According to Boltzmann equation in PET-MAD, on a structure that the potential relaxed and DFT didn't, HfSi2O3N2 (Pbam) (temperature: 300, grain: 20) has an isotropic average of the lattice thermal conductivity κl at 300 K from MLP-based BTE calculations of 24.46 W/(m·K), an average lattice thermal conductivity without isotope scattering at 300 K from the Boltzmann transport equation with a machine-learned interatomic potential of 24.67 W/(m·K), a mode-averaged relative phonon linewidth ⟨Γ/ω⟩ (MLFF + BTE, 300 K) of 0.87 %, a wave-like tunneling fraction of κL at 300 K from the Boltzmann transport equation with a machine learning potential of 0.96 %, a relative contribution of four-phonon processes to the scattering of heat-carrying modes at 300 K, from the Boltzmann transport equation with a machine-learned potential of 5.8 % and a MFP below which phonons contribute 50% of κ_lat at 300 K (ML potential, BTE) of 86.6 nm.

According to Boltzmann equation in PET-MAD, on a structure that the potential relaxed and DFT didn't, ZnSiN2 (I-42d) (temperature: 300) has an isotropic average of the lattice thermal conductivity κl at 300 K from MLP-based BTE calculations of 51.35 W/(m·K), a lattice thermal conductivity along the most conductive direction at 300 K from the Boltzmann transport equation with a machine-learned potential of 51.88 W/(m·K), a smallest eigenvalue of κ_lat (ML potential, phonon BTE, T = 300 K) of 51.08 W/(m·K), an anisotropy factor κ_lat(max)/κ_lat(min) at T = 300 K from the BTE with MLIP force constants of 1.02, an average lattice thermal conductivity without isotope scattering at 300 K from the Boltzmann transport equation with a machine-learned interatomic potential of 54.06 W/(m·K) and a mode-averaged relative phonon linewidth ⟨Γ/ω⟩ (MLFF + BTE, 300 K) of 0.68 %.

At the Boltzmann equation in PET-MAD, on a structure that the potential relaxed and DFT didn't level, HfB2O5 (P21/c) (temperature: 300) shows an isotropic average of the lattice thermal conductivity κl at 300 K from MLP-based BTE calculations of 10.70 W/(m·K), an average lattice thermal conductivity without isotope scattering at 300 K from the Boltzmann transport equation with a machine-learned interatomic potential of 10.81 W/(m·K), a mode-averaged relative phonon linewidth ⟨Γ/ω⟩ (MLFF + BTE, 300 K) of 0.91 %, a wave-like tunneling fraction of κL at 300 K from the Boltzmann transport equation with a machine learning potential of 4.32 %, a relative contribution of four-phonon processes to the scattering of heat-carrying modes at 300 K, from the Boltzmann transport equation with a machine-learned potential of 1.8 % and a MFP below which phonons contribute 50% of κ_lat at 300 K (ML potential, BTE) of 76.2 nm.

At the Boltzmann equation in PET-MAD, on a structure that the potential relaxed and DFT didn't level, Cs1 Ga1 Hg1 Te3 (C2/c) (temperature: 300) shows an isotropic average of the lattice thermal conductivity κl at 300 K from MLP-based BTE calculations of 0.34 W/(m·K), a lattice thermal conductivity along the most conductive direction at 300 K from the Boltzmann transport equation with a machine-learned potential of 0.41 W/(m·K), a smallest eigenvalue of κ_lat (ML potential, phonon BTE, T = 300 K) of 0.22 W/(m·K), an anisotropy factor κ_lat(max)/κ_lat(min) at T = 300 K from the BTE with MLIP force constants of 1.81, an average lattice thermal conductivity without isotope scattering at 300 K from the Boltzmann transport equation with a machine-learned interatomic potential of 0.35 W/(m·K) and a mode-averaged relative phonon linewidth ⟨Γ/ω⟩ (MLFF + BTE, 300 K) of 5.20 %.

According to Boltzmann equation in PET-MAD, on a structure that the potential relaxed and DFT didn't, RbAuSnTe3 (Ibam) (temperature: 300) has an isotropic average of the lattice thermal conductivity κl at 300 K from MLP-based BTE calculations of 0.27 W/(m·K), a lattice thermal conductivity along the most conductive direction at 300 K from the Boltzmann transport equation with a machine-learned potential of 0.39 W/(m·K), a smallest eigenvalue of κ_lat (ML potential, phonon BTE, T = 300 K) of 0.21 W/(m·K), an anisotropy factor κ_lat(max)/κ_lat(min) at T = 300 K from the BTE with MLIP force constants of 1.84, an average lattice thermal conductivity without isotope scattering at 300 K from the Boltzmann transport equation with a machine-learned interatomic potential of 0.28 W/(m·K) and a mode-averaged relative phonon linewidth ⟨Γ/ω⟩ (MLFF + BTE, 300 K) of 6.15 %.

At the Boltzmann equation in PET-MAD, on a structure that the potential relaxed and DFT didn't level, Al1 Be1 Li1 O8 V2 (P3) (temperature: 300) shows an isotropic average of the lattice thermal conductivity κl at 300 K from MLP-based BTE calculations of 9.26 W/(m·K), a lattice thermal conductivity along the most conductive direction at 300 K from the Boltzmann transport equation with a machine-learned potential of 9.80 W/(m·K), a smallest eigenvalue of κ_lat (ML potential, phonon BTE, T = 300 K) of 8.18 W/(m·K), an anisotropy factor κ_lat(max)/κ_lat(min) at T = 300 K from the BTE with MLIP force constants of 1.20, an average lattice thermal conductivity without isotope scattering at 300 K from the Boltzmann transport equation with a machine-learned interatomic potential of 9.27 W/(m·K) and a mode-averaged relative phonon linewidth ⟨Γ/ω⟩ (MLFF + BTE, 300 K) of 1.62 %.

At the Boltzmann equation in PET-MAD, on a structure that the potential relaxed and DFT didn't level, Mo1 O4 Pb1 (P2_1/c) (temperature: 300) shows an isotropic average of the lattice thermal conductivity κl at 300 K from MLP-based BTE calculations of 0.98 W/(m·K), a lattice thermal conductivity along the most conductive direction at 300 K from the Boltzmann transport equation with a machine-learned potential of 1.29 W/(m·K), a smallest eigenvalue of κ_lat (ML potential, phonon BTE, T = 300 K) of 0.58 W/(m·K), an anisotropy factor κ_lat(max)/κ_lat(min) at T = 300 K from the BTE with MLIP force constants of 2.24, an average lattice thermal conductivity without isotope scattering at 300 K from the Boltzmann transport equation with a machine-learned interatomic potential of 0.99 W/(m·K) and a mode-averaged relative phonon linewidth ⟨Γ/ω⟩ (MLFF + BTE, 300 K) of 5.08 %. As measured, Mo1 O4 Pb1 (scheelite, I41/a) has a thermal conductivity of 1.5 W/(m K) (single crystal, 298 K).

According to Boltzmann equation in PET-MAD, on a structure that the potential relaxed and DFT didn't, Hf4Zr6Co9AuSn2Bi8 (P-4) (temperature: 300) has an isotropic average of the lattice thermal conductivity κl at 300 K from MLP-based BTE calculations of 5.91 W/(m·K), a lattice thermal conductivity along the most conductive direction at 300 K from the Boltzmann transport equation with a machine-learned potential of 7.69 W/(m·K), a smallest eigenvalue of κ_lat (ML potential, phonon BTE, T = 300 K) of 5.02 W/(m·K), an anisotropy factor κ_lat(max)/κ_lat(min) at T = 300 K from the BTE with MLIP force constants of 1.53, an average lattice thermal conductivity without isotope scattering at 300 K from the Boltzmann transport equation with a machine-learned interatomic potential of 5.95 W/(m·K) and a mode-averaged relative phonon linewidth ⟨Γ/ω⟩ (MLFF + BTE, 300 K) of 0.66 %.

At the Boltzmann equation in PET-MAD, on a structure that the potential relaxed and DFT didn't level, Li5BaYCdBiSb3 (P3m1) (temperature: 300) shows an isotropic average of the lattice thermal conductivity κl at 300 K from MLP-based BTE calculations of 0.85 W/(m·K), a lattice thermal conductivity along the most conductive direction at 300 K from the Boltzmann transport equation with a machine-learned potential of 0.97 W/(m·K), a smallest eigenvalue of κ_lat (ML potential, phonon BTE, T = 300 K) of 0.61 W/(m·K), an anisotropy factor κ_lat(max)/κ_lat(min) at T = 300 K from the BTE with MLIP force constants of 1.60, an average lattice thermal conductivity without isotope scattering at 300 K from the Boltzmann transport equation with a machine-learned interatomic potential of 0.86 W/(m·K) and a mode-averaged relative phonon linewidth ⟨Γ/ω⟩ (MLFF + BTE, 300 K) of 7.05 %.

According to Boltzmann equation in PET-MAD, on a structure that the potential relaxed and DFT didn't, Cu2 Li1 Se4 V1 (P-42m) (temperature: 300) has an isotropic average of the lattice thermal conductivity κl at 300 K from MLP-based BTE calculations of 5.61 W/(m·K), a lattice thermal conductivity along the most conductive direction at 300 K from the Boltzmann transport equation with a machine-learned potential of 7.25 W/(m·K), a smallest eigenvalue of κ_lat (ML potential, phonon BTE, T = 300 K) of 2.33 W/(m·K), an anisotropy factor κ_lat(max)/κ_lat(min) at T = 300 K from the BTE with MLIP force constants of 3.11, an average lattice thermal conductivity without isotope scattering at 300 K from the Boltzmann transport equation with a machine-learned interatomic potential of 5.71 W/(m·K) and a mode-averaged relative phonon linewidth ⟨Γ/ω⟩ (MLFF + BTE, 300 K) of 1.97 %.

At the Boltzmann equation in PET-MAD, on a structure that the potential relaxed and DFT didn't level, Au1 Cs1 Cu1 O2 Rb1 (P4/mmm) (temperature: 300) shows an isotropic average of the lattice thermal conductivity κl at 300 K from MLP-based BTE calculations of 0.71 W/(m·K), a lattice thermal conductivity along the most conductive direction at 300 K from the Boltzmann transport equation with a machine-learned potential of 0.82 W/(m·K), a smallest eigenvalue of κ_lat (ML potential, phonon BTE, T = 300 K) of 0.65 W/(m·K), an anisotropy factor κ_lat(max)/κ_lat(min) at T = 300 K from the BTE with MLIP force constants of 1.26, an average lattice thermal conductivity without isotope scattering at 300 K from the Boltzmann transport equation with a machine-learned interatomic potential of 0.71 W/(m·K) and a mode-averaged relative phonon linewidth ⟨Γ/ω⟩ (MLFF + BTE, 300 K) of 4.70 %.

At the Boltzmann equation in PET-MAD, on a structure that the potential relaxed and DFT didn't level, La1 N3 W1 (R3c) (temperature: 300) shows an isotropic average of the lattice thermal conductivity κl at 300 K from MLP-based BTE calculations of 9.28 W/(m·K), a lattice thermal conductivity along the most conductive direction at 300 K from the Boltzmann transport equation with a machine-learned potential of 9.72 W/(m·K), a smallest eigenvalue of κ_lat (ML potential, phonon BTE, T = 300 K) of 8.39 W/(m·K), an anisotropy factor κ_lat(max)/κ_lat(min) at T = 300 K from the BTE with MLIP force constants of 1.16, an average lattice thermal conductivity without isotope scattering at 300 K from the Boltzmann transport equation with a machine-learned interatomic potential of 9.30 W/(m·K) and a mode-averaged relative phonon linewidth ⟨Γ/ω⟩ (MLFF + BTE, 300 K) of 1.75 %.

At the Boltzmann equation in PET-OMat, on a structure that the potential relaxed and DFT didn't level, CaNpO4 (Cmmm) (temperature: 300) shows an isotropic average of the lattice thermal conductivity κl at 300 K from MLP-based BTE calculations of 8.70 W/(m·K), a lattice thermal conductivity along the most conductive direction at 300 K from the Boltzmann transport equation with a machine-learned potential of 15.31 W/(m·K), a smallest eigenvalue of κ_lat (ML potential, phonon BTE, T = 300 K) of 4.27 W/(m·K), an anisotropy factor κ_lat(max)/κ_lat(min) at T = 300 K from the BTE with MLIP force constants of 3.59, an average lattice thermal conductivity without isotope scattering at 300 K from the Boltzmann transport equation with a machine-learned interatomic potential of 8.72 W/(m·K) and a mode-averaged relative phonon linewidth ⟨Γ/ω⟩ (MLFF + BTE, 300 K) of 2.60 %.

According to Boltzmann equation in PET-MAD, on a structure that the potential relaxed and DFT didn't, O1 Pd1 (P4_2/mmc) (temperature: 300) has an isotropic average of the lattice thermal conductivity κl at 300 K from MLP-based BTE calculations of 73.55 W/(m·K), a lattice thermal conductivity along the most conductive direction at 300 K from the Boltzmann transport equation with a machine-learned potential of 79.65 W/(m·K), a smallest eigenvalue of κ_lat (ML potential, phonon BTE, T = 300 K) of 70.49 W/(m·K), an anisotropy factor κ_lat(max)/κ_lat(min) at T = 300 K from the BTE with MLIP force constants of 1.13, an average lattice thermal conductivity without isotope scattering at 300 K from the Boltzmann transport equation with a machine-learned interatomic potential of 86.55 W/(m·K) and a mode-averaged relative phonon linewidth ⟨Γ/ω⟩ (MLFF + BTE, 300 K) of 0.35 %.

At the Boltzmann equation in PET-MAD, on a structure that the potential relaxed and DFT didn't level, K3 Sb2 Sc1 (Ibam) (temperature: 300) shows an isotropic average of the lattice thermal conductivity κl at 300 K from MLP-based BTE calculations of 0.84 W/(m·K), a lattice thermal conductivity along the most conductive direction at 300 K from the Boltzmann transport equation with a machine-learned potential of 1.25 W/(m·K), a smallest eigenvalue of κ_lat (ML potential, phonon BTE, T = 300 K) of 0.63 W/(m·K), an anisotropy factor κ_lat(max)/κ_lat(min) at T = 300 K from the BTE with MLIP force constants of 1.99, an average lattice thermal conductivity without isotope scattering at 300 K from the Boltzmann transport equation with a machine-learned interatomic potential of 0.84 W/(m·K) and a mode-averaged relative phonon linewidth ⟨Γ/ω⟩ (MLFF + BTE, 300 K) of 3.72 %.

According to Boltzmann equation in PET-MAD, on a structure that the potential relaxed and DFT didn't, scheelite HfGeO4 (temperature: 300) has an isotropic average of the lattice thermal conductivity κl at 300 K from MLP-based BTE calculations of 11.94 W/(m·K), a lattice thermal conductivity along the most conductive direction at 300 K from the Boltzmann transport equation with a machine-learned potential of 13.80 W/(m·K), a smallest eigenvalue of κ_lat (ML potential, phonon BTE, T = 300 K) of 8.21 W/(m·K), an anisotropy factor κ_lat(max)/κ_lat(min) at T = 300 K from the BTE with MLIP force constants of 1.68, an average lattice thermal conductivity without isotope scattering at 300 K from the Boltzmann transport equation with a machine-learned interatomic potential of 12.06 W/(m·K) and a mode-averaged relative phonon linewidth ⟨Γ/ω⟩ (MLFF + BTE, 300 K) of 1.13 %.

At the Boltzmann equation in PET-MAD, on a structure that the potential relaxed and DFT didn't level, Ba2 Br1 Sb1 (Fd-3m) (temperature: 300) shows an isotropic average of the lattice thermal conductivity κl at 300 K from MLP-based BTE calculations of 0.75 W/(m·K), a lattice thermal conductivity along the most conductive direction at 300 K from the Boltzmann transport equation with a machine-learned potential of 0.75 W/(m·K), a smallest eigenvalue of κ_lat (ML potential, phonon BTE, T = 300 K) of 0.75 W/(m·K), an anisotropy factor κ_lat(max)/κ_lat(min) at T = 300 K from the BTE with MLIP force constants of 1.00, an average lattice thermal conductivity without isotope scattering at 300 K from the Boltzmann transport equation with a machine-learned interatomic potential of 0.75 W/(m·K) and a mode-averaged relative phonon linewidth ⟨Γ/ω⟩ (MLFF + BTE, 300 K) of 4.70 %.

According to Boltzmann equation in PET-MAD, on a structure that the potential relaxed and DFT didn't, B2 Cu2 Pt4 S10 Si1 (C222) (temperature: 300) has an isotropic average of the lattice thermal conductivity κl at 300 K from MLP-based BTE calculations of 12.27 W/(m·K), a lattice thermal conductivity along the most conductive direction at 300 K from the Boltzmann transport equation with a machine-learned potential of 16.13 W/(m·K), a smallest eigenvalue of κ_lat (ML potential, phonon BTE, T = 300 K) of 7.39 W/(m·K), an anisotropy factor κ_lat(max)/κ_lat(min) at T = 300 K from the BTE with MLIP force constants of 2.18, an average lattice thermal conductivity without isotope scattering at 300 K from the Boltzmann transport equation with a machine-learned interatomic potential of 12.42 W/(m·K) and a mode-averaged relative phonon linewidth ⟨Γ/ω⟩ (MLFF + BTE, 300 K) of 0.96 %.

At the Boltzmann equation in PET-MAD, on a structure that the potential relaxed and DFT didn't level, Al1 La1 O6 Te1 (P-6c2) (temperature: 300) shows an isotropic average of the lattice thermal conductivity κl at 300 K from MLP-based BTE calculations of 9.63 W/(m·K), a lattice thermal conductivity along the most conductive direction at 300 K from the Boltzmann transport equation with a machine-learned potential of 9.78 W/(m·K), a smallest eigenvalue of κ_lat (ML potential, phonon BTE, T = 300 K) of 9.31 W/(m·K), an anisotropy factor κ_lat(max)/κ_lat(min) at T = 300 K from the BTE with MLIP force constants of 1.05, an average lattice thermal conductivity without isotope scattering at 300 K from the Boltzmann transport equation with a machine-learned interatomic potential of 9.69 W/(m·K) and a mode-averaged relative phonon linewidth ⟨Γ/ω⟩ (MLFF + BTE, 300 K) of 1.01 %.

At the Boltzmann equation in PET-MAD, on a structure that the potential relaxed and DFT didn't level, ordered Sn0.25Si0.75 (I-42d) (temperature: 300) shows an isotropic average of the lattice thermal conductivity κl at 300 K from MLP-based BTE calculations of 40.30 W/(m·K), a lattice thermal conductivity along the most conductive direction at 300 K from the Boltzmann transport equation with a machine-learned potential of 41.42 W/(m·K), a smallest eigenvalue of κ_lat (ML potential, phonon BTE, T = 300 K) of 38.06 W/(m·K), an anisotropy factor κ_lat(max)/κ_lat(min) at T = 300 K from the BTE with MLIP force constants of 1.09, an average lattice thermal conductivity without isotope scattering at 300 K from the Boltzmann transport equation with a machine-learned interatomic potential of 42.80 W/(m·K) and a mode-averaged relative phonon linewidth ⟨Γ/ω⟩ (MLFF + BTE, 300 K) of 0.42 %.

According to Boltzmann equation in PET-MAD, on a structure that the potential relaxed and DFT didn't, ScGa2RhO6 (P-3m1) (temperature: 300) has an isotropic average of the lattice thermal conductivity κl at 300 K from MLP-based BTE calculations of 21.15 W/(m·K), a lattice thermal conductivity along the most conductive direction at 300 K from the Boltzmann transport equation with a machine-learned potential of 24.38 W/(m·K), a smallest eigenvalue of κ_lat (ML potential, phonon BTE, T = 300 K) of 14.69 W/(m·K), an anisotropy factor κ_lat(max)/κ_lat(min) at T = 300 K from the BTE with MLIP force constants of 1.66, an average lattice thermal conductivity without isotope scattering at 300 K from the Boltzmann transport equation with a machine-learned interatomic potential of 21.30 W/(m·K) and a mode-averaged relative phonon linewidth ⟨Γ/ω⟩ (MLFF + BTE, 300 K) of 2.16 %.

According to Boltzmann equation in PET-OMat, on a structure that the potential relaxed and DFT didn't, O9 Sr1 V4 (P4/n) (temperature: 300) has an isotropic average of the lattice thermal conductivity κl at 300 K from MLP-based BTE calculations of 4.83 W/(m·K), a lattice thermal conductivity along the most conductive direction at 300 K from the Boltzmann transport equation with a machine-learned potential of 5.84 W/(m·K), a smallest eigenvalue of κ_lat (ML potential, phonon BTE, T = 300 K) of 2.82 W/(m·K), an anisotropy factor κ_lat(max)/κ_lat(min) at T = 300 K from the BTE with MLIP force constants of 2.07, an average lattice thermal conductivity without isotope scattering at 300 K from the Boltzmann transport equation with a machine-learned interatomic potential of 4.85 W/(m·K) and a mode-averaged relative phonon linewidth ⟨Γ/ω⟩ (MLFF + BTE, 300 K) of 1.43 %.

According to Boltzmann equation in PET-MAD, on a structure that the potential relaxed and DFT didn't, Ag1 Cs2 In3 Te6 (C2/c) (temperature: 300) has an isotropic average of the lattice thermal conductivity κl at 300 K from MLP-based BTE calculations of 0.27 W/(m·K), a lattice thermal conductivity along the most conductive direction at 300 K from the Boltzmann transport equation with a machine-learned potential of 0.31 W/(m·K), a smallest eigenvalue of κ_lat (ML potential, phonon BTE, T = 300 K) of 0.20 W/(m·K), an anisotropy factor κ_lat(max)/κ_lat(min) at T = 300 K from the BTE with MLIP force constants of 1.56, an average lattice thermal conductivity without isotope scattering at 300 K from the Boltzmann transport equation with a machine-learned interatomic potential of 0.27 W/(m·K) and a mode-averaged relative phonon linewidth ⟨Γ/ω⟩ (MLFF + BTE, 300 K) of 5.76 %.

According to Boltzmann equation in PET-MAD, on a structure that the potential relaxed and DFT didn't, N3 Ta1 Zn2 (I-4m2) (temperature: 300) has an isotropic average of the lattice thermal conductivity κl at 300 K from MLP-based BTE calculations of 6.79 W/(m·K), a lattice thermal conductivity along the most conductive direction at 300 K from the Boltzmann transport equation with a machine-learned potential of 8.92 W/(m·K), a smallest eigenvalue of κ_lat (ML potential, phonon BTE, T = 300 K) of 2.55 W/(m·K), an anisotropy factor κ_lat(max)/κ_lat(min) at T = 300 K from the BTE with MLIP force constants of 3.50, an average lattice thermal conductivity without isotope scattering at 300 K from the Boltzmann transport equation with a machine-learned interatomic potential of 6.92 W/(m·K) and a mode-averaged relative phonon linewidth ⟨Γ/ω⟩ (MLFF + BTE, 300 K) of 2.23 %.

At the Boltzmann equation in PET-MAD, on a structure that the potential relaxed and DFT didn't level, Cs1 Cu2 O2 Tl1 (P-4) (temperature: 300) shows an isotropic average of the lattice thermal conductivity κl at 300 K from MLP-based BTE calculations of 0.39 W/(m·K), a lattice thermal conductivity along the most conductive direction at 300 K from the Boltzmann transport equation with a machine-learned potential of 0.40 W/(m·K), a smallest eigenvalue of κ_lat (ML potential, phonon BTE, T = 300 K) of 0.35 W/(m·K), an anisotropy factor κ_lat(max)/κ_lat(min) at T = 300 K from the BTE with MLIP force constants of 1.13, an average lattice thermal conductivity without isotope scattering at 300 K from the Boltzmann transport equation with a machine-learned interatomic potential of 0.39 W/(m·K) and a mode-averaged relative phonon linewidth ⟨Γ/ω⟩ (MLFF + BTE, 300 K) of 6.90 %.

At the Boltzmann equation in PET-MAD, on a structure that the potential relaxed and DFT didn't level, Ca1 O6 Pd3 (Cmmm) (temperature: 300) shows an isotropic average of the lattice thermal conductivity κl at 300 K from MLP-based BTE calculations of 29.02 W/(m·K), a lattice thermal conductivity along the most conductive direction at 300 K from the Boltzmann transport equation with a machine-learned potential of 33.49 W/(m·K), a smallest eigenvalue of κ_lat (ML potential, phonon BTE, T = 300 K) of 23.02 W/(m·K), an anisotropy factor κ_lat(max)/κ_lat(min) at T = 300 K from the BTE with MLIP force constants of 1.45, an average lattice thermal conductivity without isotope scattering at 300 K from the Boltzmann transport equation with a machine-learned interatomic potential of 30.23 W/(m·K) and a mode-averaged relative phonon linewidth ⟨Γ/ω⟩ (MLFF + BTE, 300 K) of 0.80 %.

At the Boltzmann equation in PET-MAD, on a structure that the potential relaxed and DFT didn't level, Be1 Te2 Zn1 (P-4m2) (temperature: 300) shows an isotropic average of the lattice thermal conductivity κl at 300 K from MLP-based BTE calculations of 20.22 W/(m·K), a lattice thermal conductivity along the most conductive direction at 300 K from the Boltzmann transport equation with a machine-learned potential of 22.51 W/(m·K), a smallest eigenvalue of κ_lat (ML potential, phonon BTE, T = 300 K) of 15.64 W/(m·K), an anisotropy factor κ_lat(max)/κ_lat(min) at T = 300 K from the BTE with MLIP force constants of 1.44, an average lattice thermal conductivity without isotope scattering at 300 K from the Boltzmann transport equation with a machine-learned interatomic potential of 21.81 W/(m·K) and a mode-averaged relative phonon linewidth ⟨Γ/ω⟩ (MLFF + BTE, 300 K) of 0.70 %.

At the Boltzmann equation in PET-MAD, on a structure that the potential relaxed and DFT didn't level, Ca2 O8 Sn3 (R-3m) (temperature: 300) shows an isotropic average of the lattice thermal conductivity κl at 300 K from MLP-based BTE calculations of 15.09 W/(m·K), a lattice thermal conductivity along the most conductive direction at 300 K from the Boltzmann transport equation with a machine-learned potential of 17.63 W/(m·K), a smallest eigenvalue of κ_lat (ML potential, phonon BTE, T = 300 K) of 9.99 W/(m·K), an anisotropy factor κ_lat(max)/κ_lat(min) at T = 300 K from the BTE with MLIP force constants of 1.76, an average lattice thermal conductivity without isotope scattering at 300 K from the Boltzmann transport equation with a machine-learned interatomic potential of 15.56 W/(m·K) and a mode-averaged relative phonon linewidth ⟨Γ/ω⟩ (MLFF + BTE, 300 K) of 1.02 %.

According to Boltzmann equation in PET-OMat, on a structure that the potential relaxed and DFT didn't, Cs1 Ir2 O12 Rb1 Ta2 (Imm2) (temperature: 300) (remark: without scattering by spins) has an isotropic average of the lattice thermal conductivity κl at 300 K from MLP-based BTE calculations of 1.17 W/(m·K), a lattice thermal conductivity along the most conductive direction at 300 K from the Boltzmann transport equation with a machine-learned potential of 1.30 W/(m·K), a smallest eigenvalue of κ_lat (ML potential, phonon BTE, T = 300 K) of 1.07 W/(m·K), an anisotropy factor κ_lat(max)/κ_lat(min) at T = 300 K from the BTE with MLIP force constants of 1.22, an average lattice thermal conductivity without isotope scattering at 300 K from the Boltzmann transport equation with a machine-learned interatomic potential of 1.17 W/(m·K) and a phonon thermal conductivity along a at 300 K from the BTE with MLIP force constants of 1.30 W/(m·K).

At the Boltzmann equation in PET-MAD, on a structure that the potential relaxed and DFT didn't level, SrHfO3 (Pnma) (temperature: 300) shows an isotropic average of the lattice thermal conductivity κl at 300 K from MLP-based BTE calculations of 4.30 W/(m·K), a lattice thermal conductivity along the most conductive direction at 300 K from the Boltzmann transport equation with a machine-learned potential of 4.77 W/(m·K), a smallest eigenvalue of κ_lat (ML potential, phonon BTE, T = 300 K) of 3.98 W/(m·K), an anisotropy factor κ_lat(max)/κ_lat(min) at T = 300 K from the BTE with MLIP force constants of 1.20, an average lattice thermal conductivity without isotope scattering at 300 K from the Boltzmann transport equation with a machine-learned interatomic potential of 4.31 W/(m·K) and a mode-averaged relative phonon linewidth ⟨Γ/ω⟩ (MLFF + BTE, 300 K) of 2.68 %. Experiment gives it a thermal conductivity of 5.125 W/(m K) (polycrystal, 300 K).

At the Boltzmann equation in PET-OMat, on a structure that the potential relaxed and DFT didn't level, Ni1 O4 Se1 (Cmcm) (temperature: 300) shows an isotropic average of the lattice thermal conductivity κl at 300 K from MLP-based BTE calculations of 7.91 W/(m·K), a lattice thermal conductivity along the most conductive direction at 300 K from the Boltzmann transport equation with a machine-learned potential of 9.57 W/(m·K), a smallest eigenvalue of κ_lat (ML potential, phonon BTE, T = 300 K) of 6.57 W/(m·K), an anisotropy factor κ_lat(max)/κ_lat(min) at T = 300 K from the BTE with MLIP force constants of 1.46, an average lattice thermal conductivity without isotope scattering at 300 K from the Boltzmann transport equation with a machine-learned interatomic potential of 8.03 W/(m·K) and a mode-averaged relative phonon linewidth ⟨Γ/ω⟩ (MLFF + BTE, 300 K) of 2.00 %.

According to Boltzmann equation in PET-MAD, on a structure that the potential relaxed and DFT didn't, Ag1 Al1 As4 Si2 (I-4) (temperature: 300) has an isotropic average of the lattice thermal conductivity κl at 300 K from MLP-based BTE calculations of 7.40 W/(m·K), a lattice thermal conductivity along the most conductive direction at 300 K from the Boltzmann transport equation with a machine-learned potential of 8.15 W/(m·K), a smallest eigenvalue of κ_lat (ML potential, phonon BTE, T = 300 K) of 5.90 W/(m·K), an anisotropy factor κ_lat(max)/κ_lat(min) at T = 300 K from the BTE with MLIP force constants of 1.38, an average lattice thermal conductivity without isotope scattering at 300 K from the Boltzmann transport equation with a machine-learned interatomic potential of 7.45 W/(m·K) and a mode-averaged relative phonon linewidth ⟨Γ/ω⟩ (MLFF + BTE, 300 K) of 0.86 %.